Simulation summary

formula & symmetry & case & theory & cell volume per atom [Å3/atom] & experimental value \\
\hline
AgIn₂PSe₂ & I4̄m2 & (001) biaxial strain, ε = -1% & PET-MAD-S 1.6 (machine-learned potential) & 27.0 & - \\
MgInAlS₄ & I4̄ & - & DFT-r2SCAN & 24.1 & - \\
InGaPAs & R3m & - & DFT-PBEsol & 24.0 & - \\
Mg₆TeS₅ & P31m & - & DFT-PBEsol & 24.0 & - \\
KLa2NbO6 & C2/m & +2% biaxial strain in the (001) plane & HSEsol & 15.7 & - \\
MgYZn2In & F222 & - & DFT-PBEsol & 20.3 & - \\
Nb3Al & P4/mmm & - & DFT-r2SCAN & 17.5 & - \\
antimonselite (antimony triselenide) & - & - & HSE06+D3 & 27.6 & volume 27.09 Å³/atom (diffraction) \\
V₂O₅ (vanadium(V) oxide) & P1̄ & external pressure of 6 GPa & DFT-r2SCAN & 11.6 & V2O5 (Pmmn) at ambient pressure: volume 12.91 Å³/atom (diffraction) \\
Au₂S (gold(I) sulfide) & Pn3̄m & ε_[111] = +1.6%, uniaxial & DFT-HSE06 & 24.9 & unstrained Au2S (Pn-3m): volume 21.09 Å³/atom (diffraction) \\
Sc₂CuGa₃ & P3m1 & - & vdW-DF2 & 18.9 & - \\
MgPd₂Ga & Cmcm & - & DFT-r2SCAN & 15.0 & - \\